First-principles data

We ran r²SCAN on NaYbO2 (space group R-3m) and found that its calculated electronic band gap is 0.60 eV. Measurements on it find a band gap of 4.5 eV (optical absorption).

We ran r²SCAN on NbRe2Al (space group Fm-3m) and found that its density is 13.41 g/cc, its cohesive energy is 6.50 eV atom⁻¹ and its Fermi-level density of states is 0.73 per eV per atom.

We ran HSE06 on orthorhombic perovskite HgKF3 and found that its calculated electronic band gap is 2.83 eV.

We ran r²SCAN on KCaO3H3 (space group P1, no. 1) and found that its average volume per atom is 12.4 Å3/atom.